With WC, we obtain for a sheet of CrIBr<sub>2</sub> a calculated band-gap energy of 1.4 eV.

Calculations on CsCl-type YCu with DFT-PBE yield a calculated band-gap energy of 0.0 eV. Experiment gives it a band gap of 0 eV (B2 (CsCl type), a metal, no gap).

With DFT-PBE, we obtain for the orthorhombic ordered SnS<sub>0.5</sub>Se<sub>0.5</sub>(100) surface [Pmn2<sub>1</sub>] (4.1 Å slab) a calculated band-gap energy of 0.9 eV.

Calculations on orthorhombic FeCo<sub>2</sub>Ni [Pmm2] with TPSS yield a calculated band-gap energy of 0.0 eV.

With HSE03, we obtain for a (110) film of magnesium plumbide (thickness of about 10 Å, with substitution of the outermost Pb by Sn) a calculated band-gap energy of 0.3 eV.

Calculations on rhombohedral ordered Na<sub>0.5</sub>Li<sub>0.5</sub>Ta<sub>0.5</sub>Nb<sub>0.5</sub>S<sub>3</sub> [R3] with optB88-vdW yield a calculated band-gap energy of 0.9 eV.

Calculations on chalcopyrite lithium gallium telluride with DFT-HSE06 yield a calculated band-gap energy of 2.5 eV. In experiments on it, the band gap is 2.41 eV (chalcopyrite, single crystal, 298 K).

Calculations on Bi2Se3 [C2/m] with PBE+D3(BJ) yield a calculated band-gap energy of 0.2 eV. Experimentally, Bi2Se3 (tetradymite, R-3m) has a band gap of 0.27 eV (298 K).

With optB88-vdW, we obtain for the WC-type niobium nitride(11-20) surface [P-6m2] (10.3 Å slab) a calculated band-gap energy of 0.0 eV. Experiment gives bulk NbN (phase not stated) a band gap of 0 eV (a metal, no gap).

Calculations on GaAlO3 [R3c] with GW (G0W0@PBE) yield a calculated band-gap energy of 5.7 eV. Experimentally, GaAlO3 (alloy, R-3c) has a band gap of 6.45 eV (film, XPS energy-loss onset).

Calculations on orthorhombic ordered In<sub>0.25</sub>Al<sub>0.75</sub>As [Amm2] with DFT-PBE yield a calculated band-gap energy of 1.2 eV.

With DFT-PBE, we obtain for the L10 TiGa(101) surface [P4/mmm] (9.1 Å slab) a calculated band-gap energy of 0.0 eV.

With HSE06@PBE, we obtain for orthorhombic ordered Mg<sub>0.25</sub>Zn<sub>0.75</sub>O [Amm2] a calculated band-gap energy of 3.1 eV. As measured, Mg0.25Zn0.75O (alloy, P63mc) has a band gap of 3.83 eV (film, optical absorption).

Calculations on the rhombohedral ScInO<sub>3</sub>(0001) surface [R-3] (14.2 Å slab) with DFT-HSE06 yield a calculated band-gap energy of 4.7 eV.

With HSE06@PBE, we obtain for the orthorhombic cesium tetrabromoaluminate(001) surface [Pnma] (10.3 Å slab) a calculated band-gap energy of 5.5 eV.

Calculations on LaB3C3 [R3m] with optB88-vdW yield a calculated band-gap energy of 0.0 eV.

Calculations on monoclinic InAl<sub>2</sub>N<sub>3</sub> [Cm] with r2SCAN+D3(BJ) yield a calculated band-gap energy of 2.3 eV.

With revPBE, we obtain for rhombohedral ScGaO<sub>3</sub> [R32] a calculated band-gap energy of 3.6 eV.

Calculations on the monoclinic zinc germanium nitride(010) surface [P2<sub>1</sub>/c] (15.9 Å slab) with HSE06@PBE yield a calculated band-gap energy of 2.9 eV. Measurements on bulk ZnGeN2 (Pna21) find a band gap of 3.42 eV (powder).

With PBE+D3, we obtain for the trigonal InGa<sub>2</sub>SbAs<sub>2</sub>(11-20) surface [P3m1] (4.3 Å slab) a calculated band-gap energy of 1.3 eV.

With HSE06@PBE, we obtain for orthorhombic Ge<sub>5</sub>Si [Imm2] a calculated band-gap energy of 0.9 eV.

Calculations on α-cristobalite germanium dioxide with DFT-HSE06 yield a calculated band-gap energy of 5.1 eV. In the lab, GeO2 (rutile, P42/mnm) shows a band gap of 4.68 eV.

With HSE03, we obtain for orthorhombic GeSc<sub>2</sub>Se<sub>2</sub>Te<sub>2</sub> [Imm2] a calculated band-gap energy of 0.9 eV.

Calculations on the (100) surface of ScTaO4 [Cmmm] (13.3 Å film) with DFT-PBE yield a calculated band-gap energy of 0.9 eV.

Calculations on a sheet of InGaSe2 [R3m] (1 layer) with PBE0@PBE yield a calculated band-gap energy of 3.0 eV.

With DFT-PBEsol, we obtain for the monoclinic nickel diarsenide(001) surface [C2/c] (10.5 Å slab) a calculated band-gap energy of 0.0 eV. Measurements on bulk NiAs2 (β, rammelsbergite, marcasite type, Pnnm) find a band gap of 0.05 eV (ceramic, approximate thermal gap from 400-500 K data, sintered sample, resistivity versus temperature).

With DFT-PBEsol, we obtain for the (11-20) surface of In2GaAl2As5 [R3m] (6.2 Å film) a calculated band-gap energy of 0.3 eV.

Calculations on CNTi3W [C2] with PBE+rVV10L yield a calculated band-gap energy of 0.0 eV.

Calculations on orthorhombic Ga<sub>2</sub>AlAs<sub>3</sub> [Imm2] with HSE06@PBE yield a calculated band-gap energy of 1.6 eV.

Calculations on the tetragonal Ga<sub>3</sub>AsSb<sub>2</sub>(100) surface [I-4m2] (6.3 Å slab) with DFT-PBE yield a calculated band-gap energy of 0.0 eV.

Calculations on a sheet of trigonal ScInSe<sub>3</sub> [P3m1] (N = 2 layers) with DFT-HSE06 yield a calculated band-gap energy of 0.0 eV.

Calculations on the monoclinic KCu<sub>3</sub>S<sub>2</sub>(100) surface [C2/m] (13.2 Å slab) with DFT-PBEsol yield a calculated band-gap energy of 0.3 eV. In the lab, bulk KCu3S2 (C2/m) shows a band gap of 1.46 eV (powder, UV-vis absorption).